Computed values

| Compound | Symmetry | System | Functional | Remark | Computed E_g^dir [eV] | experiment |
|---|---|---|---|---|---|---|
| 4H-ZnS | - | - | HSE06@PBE | - | 3.438 | band gap 3.85 eV (4H) |
| ordered Mg₀.₅Zn₀.₅O | P3m1, #156 | -0.75% biaxial strain parallel to (0001) | GGA-PBEsol | - | 1.696 | Mg0.5Zn0.5O (alloy, P63mc): band gap 4.5 eV (film) |
| In5Al3N8 | P3m1 | on the lattice of Ga5Al3N8 | GGA-PBEsol | - | 0.901 | - |
| In4AlGaSe6 | - | sheet | HSE06@PBE | - | 2.693 | - |
| α-PbO2-type GeO₂ | Pbcn, #60 | - | SCAN | - | 1.911 | GeO2 (rutile, P42/mnm): band gap 4.68 eV |
| WAu₂S₄ | P-42m, #111 | ε_[110] = +3%, uniaxial | r²SCAN | - | 1.052 | - |
| Hg₂ZnCdTe₄ | P-42m, #111 | - | GGA-PBE | doubtful: the gap is so narrow that the bands may be crossed or inverted | 0.044 | - |
| rhombohedral LaAlO3 | R-3c | - | GW (G₀W₀@PBE) | - | 5.891 | band gap 5.6 eV (single crystal, optical measurement) |